Calculated properties

[VASP (PBEsol)] silicon–germanium containing 5% germanium and 10^18.1 boron atoms/cm³, annealed at 300 °C following growth at 650 °C in a hydrogen ambient of 10^−1 bar: log10 of the holes per cm³ = 18.07, supersaturation = -0.191 eV
[r2SCAN] tetragonal ZrBaRa2O5 [P4/mmm]: volume = 19 Å³/atom
[r2SCAN] hexagonal Ga3Ti5 [P6_3/mcm]: density = 5.66 g/cm³, energy above competing phases = 26 meV/atom, cohesive energy = 4.47 eV/atom, states at Fermi level = 0.47 per eV per atom
[r2SCAN] Pt3Au2 [P-3m1], (0001) surface: surface energy = 0.9 J/m2
[r2SCAN] trigonal HgSb2O6 [P-31m]: magnetic moment = 0.0 μB/atom
[our DFT code (PBE-D3)] coordination polymer GaIn[Rh(CN)6]2: stiffness under even strain = 36.9 GPa, binding of H2O = 31.3 kJ/mol, largest sphere that fits = 3.85 Å
[r²SCAN+rVV10] 2H-TaSe2 [P6_3/mmc]: volume = 22 Å³/atom [expt.: volume = 21.58 Å³/atom (diffraction)]
[r2SCAN] orthorhombic CuGd [Cmcm]: volume = 22 Å³/atom [expt.: CuGd (Pm-3m): volume = 21.47 Å³/atom (diffraction)]